First-principles data

Sr3CaBr8 (space group I4/mmm), +3% uniaxial strain along [001] by GGA-PBEsol (remark: without LO-TO splitting) => ω_max(Γ) 153 cm⁻¹
ordered In0.25Ga0.75P (space group Pm), under 1.5 GPa pressure by HSE (remark: without LO-TO splitting) => ω_max(Γ) 395 cm⁻¹
LiH2I (space group Pmmn) by rVV10 (remark: without LO-TO splitting) => ω_max(Γ) 4315 cm⁻¹
NiRuW2 (space group Pmm2), under uniaxial strain of +2% in the [001] direction, other dimensions fixed by r²SCAN (remark: without LO-TO splitting) => ω_max(Γ) 230 cm⁻¹
beryllium selenide (space group P4/nmm), under uniaxial strain of +1% in the [100] direction by PET-OMAD-S+D3(BJ) (machine-learned potential) (remark: without LO-TO splitting) => ω_max(Γ) 616 cm⁻¹; vs experiment: BeSe (F-43m): highest zone-centre phonon 501 cm⁻¹ (film, Raman scattering)
Ba3Bi2 (space group P-3m1), on the lattice of Sr3Bi2 by HSE12s (remark: without LO-TO splitting) => ω_max(Γ) 122 cm⁻¹
NaLiAu2F8 (space group C2/m), +1.2% biaxial strain in the (001) plane by SevenNet-0 (machine-learned potential) (remark: without LO-TO splitting) => ω_max(Γ) 552 cm⁻¹
Fe4Y2Si3Ge (space group Amm2) by GGA-PBEsol (remark: without LO-TO splitting) => ω_max(Γ) 432 cm⁻¹
Ni2Sr2Si5Ge (space group Amm2) by GGA-PBEsol (remark: without LO-TO splitting) => ω_max(Γ) 358 cm⁻¹
IST (space group Immm), at the lattice parameters of Sc3SbTe2 by r²SCAN (remark: without LO-TO splitting) => ω_max(Γ) 170 cm⁻¹
Al4CN2O (space group I-42m) by r2SCAN+D4 (remark: without LO-TO splitting) => ω_max(Γ) 844 cm⁻¹
Cs2GeP2 (space group Ibam), -2.4% biaxial strain in the (100) plane by HSEsol+SOC (remark: without LO-TO splitting) => ω_max(Γ) 385 cm⁻¹
BSi2P (space group I-42d) by AM05 (remark: without LO-TO splitting) => ω_max(Γ) 766 cm⁻¹
Ca2AlBiO6 (space group I4/m) by SevenNet-0 (machine-learned potential) (remark: without LO-TO splitting) => ω_max(Γ) 667 cm⁻¹
Nb3Au (space group Pm-3n), +3% biaxial strain in the (111) plane, other dimensions held by HISS (remark: without LO-TO splitting) => ω_max(Γ) 268 cm⁻¹
Al6Ir2CoTi3 (space group Cmmm), under 20 GPa pressure by PET-OMAD-S (machine-learned potential) (remark: without LO-TO splitting) => ω_max(Γ) 420 cm⁻¹